First-principles data

compound	symmetry	case	method	remark	electron affinity [eV]	experiment
SrTe2	Pa-3	(001) surface plane, 15.9-Å-thick slab	HSE06@PBE	-	3.20	-
Mg3ZnO4	P4/mmm	(110) surface plane, 10.6-Å-thick slab	PBE+D3(BJ)	-	2.39	-
α-quartz SiO2	P3221	(0001) surface, 10.9 Å film	PW91	-	4.22	SiO2 (amorphous): electron affinity 0.9 eV (300 K, approximate)
Ge2PBr	-	neutral P-on-Br antisite in a sheet, under +2% of biaxial strain in its plane, 32-atom cell	GGA-PBE	doubtful	4.69	-
2H-tungsten(IV) sulfide	-	nanosheet, 3-layer slab	LDA	-	4.24	WS2 (R3m): electron affinity 3.62 eV (film, 1 layer, inverse photoemission with UPS)
alpha-GeSe	Pnma	sheet, 3 layers	r²SCAN	-	3.62	GeSe (Pnma): electron affinity 4.27 eV (ionisation energy less the band gap)
LiBeAs	P4/nmm	(001) surface, 6.1 Å film	LDA	-	2.27	-
KH2N	P4_2/ncm	(100) surface plane, 12.4-Å-thick slab	GGA-PBE	-	1.45	-
InAlN2	-	(11-20)-oriented slab, ~8 Å thick, indexed on the ordered crystal's axes	HSE	-	3.86	-
GaAl2P3	P3m1	(11-20) surface plane, 9.7-Å-thick slab	HSE	-	4.43	-
SiGeO4	Cmmm	(100) surface, 9.2 Å film	GGA-PBE	-	5.46	-
MgHfTiO5	C2/m	(100) surface plane, 10.0-Å-thick slab	r²SCAN	-	4.66	-
α-cristobalite germanium(IV) oxide	-	(001) surface plane, 9.1-Å-thick slab	HSE03	-	5.70	-
nitrate of potash-III	-	(11-20) surface plane, 11.0-Å-thick slab	r²SCAN	-	2.91	-
MgZr2O5	Cmcm	(001) surface plane, 10.4-Å-thick slab	GGA-PBEsol	-	1.60	-
Ga2AlPAs2	Imm2	(010) surface, 6.0 Å film	LDA	-	5.10	-